First-principles data

According to PBEsol, Sr₅Zn₄Al in P4/mmm, No. 123 has a volume of 28 A^3/atom.

According to PBEsol, LaAlO₃ (lanthanum aluminate) in P3m1, No. 156 has a volume of 13 A^3/atom. In the lab, LaAlO3 (Pm-3m) shows a volume of 11.08 Å³/atom (diffraction).

At the PBE level, beta-silicon carbide (-0.5% [001] uniaxial strain) shows a reciprocal of the direction-averaged inverse hole effective mass of 0.492 m₀, an elastic strain energy of 0.269 meV per atom and an axial stress under uniaxial loading (tensile positive) of -1.589 GPa. In experiments on unstrained SiC (3C, F-43m), the hole mass is 0.45 m_e.

According to PBEsol, NiFe₂ in Fm-3m, No. 225 (remark: without LO-TO splitting) has a highest Γ-point phonon frequency of 278 cm⁻¹.

At the RPBE level, ordered Cd₀.₂₅Zn₀.₇₅Te in Cm, No. 8 shows a calculated direct band gap of 0.854 eV.

At the PBE level, Sr₂TiSnO₆ in Fm-3m, No. 225 (biaxial ε∥ = +1%, (110) plane) shows an elastic strain energy of 2.252 meV per atom and a ⟨σ∥⟩ (tension positive) of 2.969 GPa.

According to PBEsol, NiAuSi4 in P4/mmm (at 1.5 GPa) (remark: doubtful) has a D(E) averaged from about 0.2 eV below to about 0.2 eV above EF of 0.373 states/eV per atom.

According to RPBE+U, zincblende copper(I) iodide (biaxial ε∥ = -1%, (111) plane) has a reciprocal of the direction-averaged inverse hole effective mass of 0.523 m₀, an elastic strain energy of 1.199 meV per atom and a ⟨σ∥⟩ (tension positive) of -0.579 GPa. Measurements on unstrained CuI (F-43m) find a hole mass of 1.4 m_e (from emission band temperature shift, exciton-electron collision emission).

According to rSCAN, MgScCH in P4/mmm, No. 123 has a calculated band gap of 0.0 eV.

According to r2SCAN+rVV10, WPtS₄ in P2/m, No. 10 has a volume of 19 A^3/atom.

At the LDA level, ilmenite-type silver antimonate shows a volume of 13 A^3/atom. Experiment gives AgSbO3 (Fd-3m) a volume of 13.44 Å³/atom (298 K, diffraction).

At the HSE06@PBE level, SiO₂ (silica) in I4₁/amd, No. 141 (+4.5% (100) biaxial strain, out-of-plane dimension fixed) shows a calculated direct band gap of 7.318 eV. In the lab, unstrained SiO2 (P42/mnm) shows an optical gap of 8.75 eV (single crystal, 290 K, optical absorption threshold).